| formula | symmetry | case | functional | result | measured |
|---|---|---|---|---|---|
| CuLi2Sb | F-43m | - | DFT-PBE | crystallographic density D_x 5.19 g cm⁻³; E_compound − E_competing phases 10 meV per atom; crystal binding energy relative to isolated atoms 2.79 eV/atom | - |
| U2Pt2AuSi | Cmcm | - | DFT-PBE | total magnetic moment per atom 0.69 μB per atom | - |
| BiCeSrKO6 | F-43m | - | DFT (r2SCAN) | enthalpy of formation -2.36 eV/atom | - |
| K15Gd2Bi3 | P-3m1 | - | DFT (r2SCAN) | total magnetic moment per atom 0.71 μB per atom | - |
| AlInAs2 | Pmc2_1 | - | r²SCAN+rVV10 | V/N 25.2 Å³ per atom | - |
| Ca3Cu3Ge4 | Cmcm | - | DFT (r2SCAN) | V/N 20.0 Å³ per atom | - |
| TcUK2O6 | P4/mbm | - | DFT (r2SCAN) | largest atom-resolved magnetic moment 1.33 μ_B; μ_0M 0.03 T; abs((N_↑ − N_↓)/(N_↑ + N_↓)) at E_F 75 %; energy of the lowest non-ferromagnetic order relative to the ferromagnetic state -296 meV per magnetic atom | - |
| Pd3Mg3Ho3H | Amm2 | - | DFT (r2SCAN) | crystallographic density D_x 7.69 g cm⁻³; total density of states (TDOS) at E_F 0.63 per eV per atom | - |
| Mg3Co5Ni4B6 | P2 | - | DFT (r2SCAN) | V/N 9.8 Å³ per atom | - |
| FeCoP | F-43m | - | DFT (r2SCAN) | enthalpy of formation -0.26 eV/atom | - |
| CsNaS | P63/mmc | - | DFT (r2SCAN) | shear modulus 13 GPa; E 32 GPa | - |
| Li7LaGe2 | R-3m | no spin | r²SCAN+rVV10 | V/N 19.6 Å³ per atom | - |
| YbMgSn | Pnma | - | DFT (r2SCAN) | V/N 26.0 Å³ per atom | - |
| ThCsI2Cl3 | Imma | - | DFT (r2SCAN) | V/N 47.0 Å³ per atom | - |
| TiZrO4 | I4_1/amd | - | hybrid DFT (HSE06) | theoretical electronic band gap 5.16 eV | TiZrO4 (alloy, Pbcn): band gap 3.65 eV (diffuse reflectance at room temperature) |
| Ga4Cu3LaO12 | C2/m | - | DFT (r2SCAN) | energy of the lowest non-ferromagnetic order relative to the ferromagnetic state -12 meV per magnetic atom | - |
| Fe7Na2F18 | P1 | - | r²SCAN+U | enthalpy of formation -2.61 eV/atom | - |
| H-LaBO3 | - | - | DFT-PBE | V/N 13.1 Å³ per atom | volume 12.86 Å³/atom (diffraction) |
| AlEuO2F | P4/mmm | - | DFT (r2SCAN) | V/N 10.9 Å³ per atom | - |
| CrSCl | Pmma | - | r²SCAN+rVV10 | total magnetic moment per atom 0.00 μB per atom | - |
| BiLaO2Te | Pnma | - | DFT (r2SCAN) | theoretical E_g (direct) 1.64 eV | - |
| ScYH2Br4 | Pm | - | r²SCAN+rVV10 | theoretical electronic band gap 3.13 eV | - |
| Ni2ZrHfSi2 | P2_1/m | no spin | DFT-PBE | V/N 14.9 Å³ per atom | - |
| Rb2SiI6 | Fm-3m | - | HSE06 with spin-orbit coupling | theoretical electronic band gap 0.55 eV | - |